DFT results

compound & symmetry & system & theory & remark & result & experiment \\
\hline
Nb$_{2}$Si & P6$_{3}$/mmc & - & DFT-LDA & - & density of electronic states g(E) within roughly 0.2 eV on either side of the Fermi level 0.828 states/eV per atom & - \\
KRhS$_{2}$ & R$\bar{3}$m & - & PET-MAD-S 1.6 (machine-learned potential) & - & heat of formation -1.0 eV atom⁻¹ & - \\
NbRuRhGa & F$\bar{4}$3m & - & r2SCAN meta-GGA & - & volume 15 Å3/atom & - \\
AgPt$_{2}$Ga & I4/mmm & - & PET-OMat-S (machine-learned potential) & without LO-TO splitting & ω$_{max}$(Γ) 193 cm⁻¹ & - \\
wurtzite MgTe & - & -3% uniaxial strain along [11-20], other dimensions held & DFT-LDA & - & E$_{strain}$ 5.239 meV/atom; uniaxial tensile stress (negative in compression) -1.745 GPa & - \\
Cd$_{3}$ZnS$_{3}$Te & Pm & +1% biaxial strain in the (010) plane & MACE-MPA-0+D3(BJ) (machine-learned potential) & - & E$_{strain}$ 1.146 meV/atom; mean in-plane stress σ$_{∥}$ (positive = tensile) 0.711 GPa & - \\
VTa$_{2}$ & I4/mmm & - & HSE06 hybrid DFT & - & volume 17 Å3/atom & - \\
hexagonal Pd$_{2}$Ge & P$\bar{6}$2m & - & HSE06 hybrid DFT & without LO-TO splitting & ω$_{max}$(Γ) 240 cm⁻¹ & - \\
La$_{3}$LuS$_{6}$ & P3m1 & - & r2SCAN meta-GGA & - & calculated band gap 2.4 eV & - \\
HfNbV2C4 & Pmm2 & - & DFT (PBEsol) & - & heat of formation -0.6 eV atom⁻¹ & - \\
Y3Mg & Pm-3m & - & OFR2 & - & volume 30 Å3/atom & - \\
Cu$_{4}$As & I4/m & +2.4% uniaxial strain along [110] & r²SCAN+D3(BJ) & - & density of electronic states g(E) within roughly 0.2 eV on either side of the Fermi level 0.283 states/eV per atom; E$_{strain}$ 2.173 meV/atom; uniaxial tensile stress (negative in compression) 2.198 GPa & - \\
Ba$_{2}$SiO$_{4}$ & I4/mmm & - & r2SCAN meta-GGA & without LO-TO splitting & ω$_{max}$(Γ) 697 cm⁻¹ & Ba2SiO4 (Pnma): highest zone-centre phonon = 910 cm⁻¹ (powder, Raman) \\
Pb$_{2}$TeBr$_{2}$ & R$\bar{3}$m & - & DFT-LDA & without LO-TO splitting & ω$_{max}$(Γ) 136 cm⁻¹ & - \\
Li$_{2}$YO$_{6}$I & R$\bar{3}$ & at 8 GPa & DFT (PBEsol) & without LO-TO splitting & ω$_{max}$(Γ) 778 cm⁻¹ & - \\
Zr$_{5}$Ta & P$\bar{6}$2m & on the lattice of Ti5Ta & OFR2 & doubtful & density of electronic states g(E) within roughly 0.2 eV on either side of the Fermi level 1.180 states/eV per atom & - \\
CaHf$_{2}$MgO$_{6}$ & Imm2, orthorhombic & - & HSE06 hybrid DFT & - & calculated smallest direct gap 5.450 eV; hole effective mass (harmonic mean over directions) 1.090 m0 & - \\
ordered Ba$_{2}$Mg$_{0.5}$Cd$_{0.5}$ & P4/mmm & - & SevenNet-0 (machine-learned potential) & - & bulk modulus K 13 GPa & - \\
HfCuGa$_{2}$ & P4/mmm & - & DFT (PBEsol) & - & bulk modulus K 130 GPa & - \\
TiMoGe & Pmm2 & - & HISS & - & calculated band gap 0.0 eV & - \\
Mg2CdZnSeS3 & Cm & - & r2SCAN meta-GGA & - & heat of formation -1.2 eV atom⁻¹ & - \\
Mg2Cu3P & R-3m & - & r2SCAN meta-GGA & - & calculated density 5.376 g/cm3; mean nearest-neighbor separation 2.557 Å; unit cell dimension a 4.971 Å; lattice parameter c 11.70 Å; average P-site bond length (6 nearest neighbors) 2.421 Å & - \\
Mg2Cd5STe6 & R3m & - & HSE06 hybrid DFT & - & calculated smallest direct gap 1.283 eV & - \\
SnPbGe$_{4}$S$_{2}$Te$_{4}$ & Cm & +3% biaxial strain in the (001) plane, other dimensions held & PET-OMAD-S (machine-learned potential) & - & frequency of the lowest Γ-point optical mode (negative values denote imaginary frequencies) 39.06 cm⁻¹ & - \\